First-principles data

Calculations on FeMnNi₄Pt₂ (Pmm2) with PBEsol yield a cell volume per atom of 12 A^3/atom.
With PBEsol, we obtain for kesterite-type Cu₂Se₄SnZn (+1.5% isotropic strain within the (110) plane) a cell volume per atom of 23 A^3/atom. When unstrained Cu2Se4SnZn (I-42m) is measured, the volume is 22.93 Å³/atom (diffraction).
With CHGNet 0.3.0 (machine-learned potential), we obtain for In₄LiY₅ (P4/mmm) (under 1 GPa pressure) (remark: doubtful: it relaxed to a cell whose proportions differ from the given one's by over 8%) a cell volume per atom of 26 A^3/atom.
With r2SCAN, we obtain for CCaRu (P4/nmm) (under 1.5 GPa pressure) an a-axis lattice constant of 3.737 angstrom, a unit-cell parameter c of 7.961 angstrom, a D_calc of 4.575 g/cm^3, an average nearest-neighbor distance ⟨dNN⟩ of 2.386 angstrom, a min. Ca–1NN distance of 3.030 angstrom and a d_max from Ca to its first coordination shell of 3.262 angstrom.